First-principles data

Q: What does HSE give for SrAl2S4 (I422) ((110) in-plane biaxial strain of +1.6%)?
A: The calculated band gap is 4.87 eV.

Task: estimate the HSE result for Cu2CdHfSe2Te2 (Fmm2) (-0.5% biaxial strain in the (001) plane).
Answer: calculated band gap 1.57 eV

Task: estimate the mBEEF result for KLaTi2O6 (C2/m) (uniaxial strain ε = +2% along [010]).
Answer: calculated band gap 4.01 eV

Task: estimate the LDA result for NbSe (P63/mmc) (lattice parameters set to NbS values).
Answer: calculated band gap 0.00 eV

Q: What does TASK give for SnSi2Ge3 (Cm) (+2% biaxial strain in the (001) plane, other dimensions held)?
A: The calculated band gap is 0.60 eV.

Task: estimate the PBEsol+SOC result for AuIn2 (Fm-3m) (uniaxial strain ε = +1.5% along [110]).
Answer: calculated band gap 0.00 eV
In experiments on unstrained AuIn2 (Fm-3m), the band gap is 0 eV (a metal, no gap).

Q: What does mTASK give for InGaAl4P2As4 (Cm) ((100) in-plane biaxial strain of +3%)?
A: The calculated band gap is 2.40 eV.

Task: estimate the HSE result for Ba2F2ClBr (P4mm).
Answer: calculated band gap 6.45 eV